Simulation summary

tetragonal BaTiO$_{3}$
functional: optB88-vdW
calculated band gap: 1.77 eV
experiment: band gap = 3.2 eV

(1 0 0)-oriented ferroelectric NaNO$_{2}$ surface, t$_{film}$ = 8.9 Å
functional: HSE06@PBE
calculated band gap: 4.22 eV
experiment: bulk NaNO2 (Imm2): optical gap = 3.14 eV (single crystal, 298 K, approximate, optical absorption edge)

CsKBr2, (11-20) film, about 7 Å thick, with Tl for the outermost Cs
functional: PBE
calculated band gap: 3.41 eV

MgHgZnTe$_{3}$ in P3m1
functional: PBE
calculated band gap: 0.72 eV

(1 0 0)-oriented Sn$_{2}$SSe surface in Pmn2$_{1}$, t$_{film}$ = 6.2 Å
functional: HSE06@PBE
calculated band gap: 1.07 eV

(1 0 0)-oriented SiGeO$_{4}$ surface in P2$_{1}$, t$_{film}$ = 13.0 Å
functional: HSE06@PBE
calculated band gap: 3.38 eV

(11$\bar{2}$0)-oriented AuGaPAs surface in R3m, t$_{film}$ = 7.8 Å
functional: PBEsol
remark: doubtful: the gap is so narrow that the bands may be crossed or inverted
calculated band gap: 0.04 eV

(11$\bar{2}$0)-oriented WZ AlAs surface, t$_{film}$ = 12.0 Å
functional: PBEsol
calculated band gap: 1.50 eV
experiment: bulk AlAs (zincblende, F-43m): band gap = 2.13 eV (300 K)

(10$\bar{1}$0)-oriented Ga$_{2}$InN$_{3}$ surface in P$\bar{3}$m1, t$_{film}$ = 10.7 Å
functional: revPBE
calculated band gap: 0.00 eV

NaLaHfZrO$_{6}$ in I$\bar{4}$
functional: HSE06@PBE
calculated band gap: 5.88 eV

(10$\bar{1}$0)-oriented 2H delafossite AuAlO$_{2}$ surface, t$_{film}$ = 12.7 Å
functional: HSE06@PBE
calculated band gap: 1.16 eV

(1 0 1)-oriented SrCo$_{2}$As$_{2}$ surface in I4/mmm, t$_{film}$ = 11.1 Å
functional: optB88-vdW
calculated band gap: 0.00 eV